scotlandite (lead(II) sulfite), +2.25% equibiaxial strain in (010) | PET-MAD-S 1.6 (machine-learned potential) | volume per atom 15 Å3/atom [observed: unstrained PbSO3 (P21/m): volume 14.77 Å³/atom (diffraction)]
VCoSi (#62), -1% equibiaxial strain in (001) | PET-OMAD-S (machine-learned potential) | volume per atom 12 Å3/atom [observed: unstrained VCoSi (Pnma): volume 12.23 Å³/atom (293 K, diffraction)]
SrMnBi2 (#119), [110] axis strained uniaxially by +2.25% | MACE-MPA-0 (machine-learned potential) | volume per atom 31 Å3/atom [observed: unstrained SrMnBi2 (I4/mmm): volume 30.32 Å³/atom (diffraction)]
ordered InP0.5As0.5 (#115) | GFN1-xTB (tight binding) | volume per atom 27 Å3/atom
ordered Mg0.375Zn0.625O (#156) | SevenNet-0 (machine-learned potential) | volume per atom 12 Å3/atom
HfWN2 (#174), +2.25% equibiaxial strain in (0001) | r2SCAN | volume per atom 12 Å3/atom
Cs2TaNbO6 (Pmm2) | PBE | volume per atom 19 Å3/atom
ordered Mg0.5Zn0.5O (#8) | PBE | volume per atom 12 Å3/atom